DFT results

r2SCAN+rVV10 predicts that LaKTe<sub>2</sub> (I4/mcm) has a magnetic moment of 0.00 μ_B/atom.
r²SCAN gives NaPtRhO4 (Pnma) a density ρ of 8.51 g/cm³ and an E<sub>coh</sub> per atom of 4.42 eV atom⁻¹.
r²SCAN predicts that a TaRuSr<sub>2</sub>O<sub>6</sub>(112) slab (P2<sub>1</sub>/c) has a γ<sub>surf</sub> of 1.43 J m⁻².
r²SCAN predicts that LaRuOsSi2 (I-4m2) has a formation energy from the elements of -0.85 eV atom⁻¹.
r²SCAN gives CdCu<sub>4</sub>Tm (F-43m) (remark: 4f moments left out) a magnetic moment of 0.00 μ_B/atom.
r²SCAN gives Pd<sub>3</sub>W (I4/mmm) an atomic volume of 14.8 A^3/atom.
r2SCAN+rVV10 gives TaBiSr<sub>2</sub>O<sub>6</sub> (P2<sub>1</sub>/c) a density ρ of 7.53 g/cm³, a formation energy ΔE<sub>cp</sub> relative to the most competing phases of 23 meV per atom and an E<sub>coh</sub> per atom of 5.99 eV atom⁻¹.
HSE06 predicts that LaBN2 (R-3c) has an atomic volume of 12.9 A^3/atom. As measured, LaBN2 (P-1) has a volume of 12.64 Å³/atom (diffraction).
r²SCAN gives NaBe2Ge3P7 (Pmmn) a theoretical energy band gap of 0.20 eV.
HSEsol predicts that Cd<sub>8</sub>PbAg<sub>16</sub>Si<sub>7</sub>Se<sub>24</sub>S<sub>8</sub> (Cm) has a theoretical energy gap including spin-orbit interaction of 1.11 eV, a density ρ of 5.51 g/cm³ and a formation energy ΔE<sub>cp</sub> relative to the most competing phases of 42 meV per atom.
r²SCAN predicts that an inverse spinel Ga<sub>2</sub>MgO<sub>4</sub>(010) slab (Imma) has a γ<sub>surf</sub> of 1.85 J m⁻².
a learned potential, on slabs that it relaxed and DFT didn't gives WLa<sub>2</sub>O<sub>6</sub> (P2<sub>1</sub>/c) an area-weighted surface energy of the Wulff shape (MLIP-relaxed slabs, no DFT relaxation) of 1.03 J m⁻², an area fraction of the dominant facet family in the Wulff shape (MLIP-relaxed slabs, no DFT relaxation) of 26 %, a flatness of the equilibrium crystal shape from slabs relaxed with a machine-learning potential rather than DFT of 1.16, an equilibrium crystal shape (ECS) elongation from MLFF-relaxed slabs without DFT relaxation of 1.11 and an equilibrium morphology sphericity (slabs optimised by ML potential, not by DFT) of 0.93.
r²SCAN predicts that Ni<sub>2</sub>P (Pnma) has a magnetic moment of 0.00 μ_B/atom.
r²SCAN predicts that Cd<sub>4</sub>Hf<sub>3</sub>B<sub>4</sub> (R-3m) has a magnetic moment of 0.00 μ_B/atom.
r²SCAN gives Nb2WRe5N12 (Cm) a magnetic moment of 0.00 μ_B/atom.
r²SCAN predicts that NbO<sub>2</sub> (I4<sub>1</sub>/amd) has an atomic volume of 11.8 A^3/atom. In experiments on NbO2 (I41/a), the volume is 11.68 Å³/atom (diffraction).
the study of adsorption in HSE06 (starting from r2SCAN's structures) predicts that a stannite ZnCu<sub>2</sub>GeSe<sub>4</sub>(001) slab has an E<sub>ad</sub> of S using HSE06 of 1.25 eV.
r2SCAN+rVV10 predicts that Ru4Ga3As3 (C222) has an atomic volume of 15.2 A^3/atom.
r²SCAN predicts that Ga<sub>2</sub>Ta<sub>3</sub>C<sub>2</sub> (P6<sub>3</sub>/mmc) has an atomic volume of 14.2 A^3/atom.
HSE06 gives K2Pb2(SO4)3 (I213) a theoretical E<sub>g</sub> (direct) of 5.95 eV.
the study of doping limits (r2SCAN+rVV10, against HSE06's band edges) predicts that InGa3As4 (P-43m) has a depth of the n-type pinning level below the bottom of the conduction band of -0.58 eV, a p-type Fermi-level pinning energy above the valence-band maximum of -0.70 eV and a lower of the n-type and p-type doping limits of -0.70 eV.
r2SCAN+rVV10 gives HfCs<sub>4</sub>SeS<sub>3</sub> (P-43n) a magnetic moment of 0.00 μ_B/atom.
r²SCAN gives Pr2MgPdO6 (P21/c) an atomic volume of 12.2 A^3/atom.
r²SCAN predicts that Nb8O7N9 (P1) has an atomic volume of 10.8 A^3/atom.